Task: estimate the r2SCAN+rVV10 result for AgMgBO3 [C2/c] (on the lattice of NaMgBO3).
Answer: calculated minimum direct energy gap 2.577 eV

Q: What does PBE0@PBE give for a 2D slab of germanium monosulfide (-2.4% biaxial strain in its plane)?
A: The calculated minimum direct energy gap is 2.956 eV.

Q: What does HSE06@PBE give for double perovskite Sr2AlSbO6 (at 10 GPa)?
A: The calculated minimum direct energy gap is 4.304 eV.

Q: What does GLLB-SC give for TiGe2O6 [#5]?
A: The calculated minimum direct energy gap is 7.068 eV.

Task: estimate the r2SCAN+rVV10 result for Ba3ZrTi2O9 [#25] (+2% uniaxial strain along [001]).
Answer: calculated minimum direct energy gap 3.058 eV

Task: estimate the HSE06@PBE result for Rb6ClBr5 [#12] (+0.5% biaxial strain in the (100) plane).
Answer: calculated minimum direct energy gap 5.260 eV

Task: estimate the HSE06@PBE result for Zn2SeTe [#156] (+3% biaxial strain in the (0001) plane).
Answer: calculated minimum direct energy gap 1.311 eV
Measurements on unstrained ZnSe0.5Te0.5 (alloy, F-43m) find a band gap of 2.3 eV.

Task: estimate the HSE06@PBE result for GeSn2N4 [#6].
Answer: calculated minimum direct energy gap 1.432 eV

Q: What does HSE06@PBE give for Cs2PbSnCl6 [P4/m] (-3% uniaxial strain along [110], other dimensions held)?
A: The calculated minimum direct energy gap is 1.850 eV.

Q: What does DFT (LDA) give for bismuth selenoiodide [#62] (+0.8% uniaxial strain along [010])?
A: The calculated minimum direct energy gap is 1.323 eV.
As measured, BiSeI (Pnma) has a smallest direct gap of 1.39 eV (film, room-temperature photoluminescence peak).

Q: What does DFT (LDA) give for Zn2SSe [P3m1]?
A: The calculated minimum direct energy gap is 1.304 eV.

Q: What does revPBE+D3(BJ) give for Sr2BN2Br [#166]?
A: The calculated minimum direct energy gap is 3.265 eV.

Task: estimate the PBE0 result for Cs2AgBiF6 [Fm-3m].
Answer: calculated minimum direct energy gap 5.786 eV

Task: estimate the HSE06@PBE result for WMo3S8 [#25] (-1% biaxial strain in the (010) plane).
Answer: calculated minimum direct energy gap 1.859 eV

Q: What does GW (G0W0@PBE) give for H2CdO2 [#164]?
A: The calculated minimum direct energy gap is 3.928 eV.

Task: estimate the DFT-PBEsol result for YLuO3 [#156] (remark: doubtful).
Answer: calculated minimum direct energy gap 4.406 eV

Task: estimate the DFT (LDA) result for lanthanum yttrium oxide [#167].
Answer: calculated minimum direct energy gap 4.291 eV

Q: What does HSE03 give for Bi2S3 [Pnma] (on the lattice of Bi2Se3)?
A: The calculated minimum direct energy gap is 1.870 eV.

Q: What does GW (G0W0@PBE) give for marcasite-type OsP2 [Pnnm] (+1.6% uniaxial strain along [010])?
A: The calculated minimum direct energy gap is 1.033 eV.

Task: estimate the DFT-PBEsol result for SrAl2HfO6 [#44] (at 3 GPa).
Answer: calculated minimum direct energy gap 4.105 eV

Task: estimate the r2SCAN+rVV10 result for Ba2ZrPbO6 [#123] (on the lattice of Ba2TiPbO6).
Answer: calculated minimum direct energy gap 2.601 eV

Task: estimate the HSE06@PBE result for Ge4STe3 [Pm].
Answer: calculated minimum direct energy gap 0.679 eV

Q: What does DFT-HSE06 give for CuInSSe [#9]?
A: The calculated minimum direct energy gap is 1.036 eV.
In experiments on CuInSSe (I-42d), the band gap is 1.25 eV (powder, diffuse reflectance).

Q: What does GW (G0W0@LDA) give for ZrO2 [P42/nmc]?
A: The calculated minimum direct energy gap is 5.808 eV.
In the lab, ZrO2 (tetragonal, P42/nmc) shows a smallest direct gap of 5.87 eV (film, nanostructure, 5 nm layers in Al2O3 nanolaminate, Al2O3 absorption subtracted, optical transmission and reflection).